crystal	symmetry	system	theory	computed VBM–CBM gap [eV]	measured
CuAu-type CuGaSe₂	-	-	GW (G0W0@r2SCAN)	0.51	CuGaSe2 (chalcopyrite, I-42d): band gap 1.68 eV (300 K)
Zn₃STe₂	P6₃mc	-	PBE0-1/3	2.55	-
Sn4SSe2Te	P2/m	on the lattice of Pb4SSe2Te	SCAN	0.00	-
MgPb₄S₅	R-3m	-	r2SCAN+rVV10	0.48	-
InAl₆Sb₃As₄	C2/m	at 4 GPa	HSEsol	0.00	-
Mo₄GeC₂Sb	P-6m2	on the lattice of Nb4GeC2Sb	HSE	0.00	-
NaCuAl₂Se₄	I-4	-	HSE	2.68	-
Sc₂S₂Te	Immm	+4.5% biaxial strain in the (100) plane, other dimensions held	LDA	0.73	-
Zr₃Cu₄Ga₂	P-62m	-	LDA	0.00	-
NbP	I4₁md	-	LDA	0.00	band gap 0 eV (non-centrosymmetric tetragonal, metallic, no gap)
La₂NbAsO₈	I-4m2	+1% biaxial strain in the (100) plane	HSE	5.94	-
Ag₂CuSbSe₄	I-4	on the lattice of Ag2CuPSe4	HSE	0.53	-
BaMg₅P₄	P-3m1	-	r2SCAN+SOC	1.18	-
LaSi₂NbO₈	I-4m2	on the lattice of YSi2NbO8	HSE	3.87	-
SrCuGa2Sn	Imm2	on the lattice of SrAuGa2Sn	HISS	0.00	-
3R-WSe₂	-	+1% biaxial strain in the (0001) plane, other dimensions held	LDA	0.89	unstrained WSe2 (P63/mmc): band gap 1.22 eV (indirect)